First-principles data

CdI2-type titanium dichloride was studied in r²SCANh, where its theoretical band gap equals 2.10 eV.
Within HSE06+D3, Ba₂O₁₁Te₂V₂ in P2₁/m is found to have a theoretical band gap of 4.60 eV.
RbBa2P5O15 in Pc (on the r2SCAN structure) was studied in TASK, where its theoretical band gap equals 8.07 eV.
When ZrSiO4 (I41/amd) is measured, the band gap is 7.1 eV (estimate from synchrotron-excited luminescence spectra). ZrSiO₄ (zirconium silicate) in I4₁/amd (on the r2SCAN structure) was studied in r²SCAN with its own U and V, where its theoretical band gap equals 6.17 eV.
In experiments on CoGa2O4 (spinel, Fd-3m), the optical gap is 3.55 eV (single crystal, pseudo-direct, optical absorption). inverse spinel cobalt gallate in Imma (on the r2SCAN+U structure) was studied in G₀W₀@HSE06, where its theoretical band gap equals 3.35 eV.
When Li2O (Fm-3m) is measured, the band gap is 8.0 eV. Within HLE17, Li₂O (lithium oxide) in Fm3̄m (on the r2SCAN structure) is found to have a theoretical band gap of 6.52 eV.
Measurements on Ba5Nb4O15 (P-3m1) find a band gap of 3.8 eV. hexagonal perovskite Ba₅Nb₄O₁₅ (on the r2SCAN structure) was studied in r²SCAN0, where its theoretical band gap equals 5.19 eV.
Se₅Th₂ in Pbcn (on the r2SCAN structure) was studied in LC-ωPBE, where its theoretical band gap equals 5.27 eV.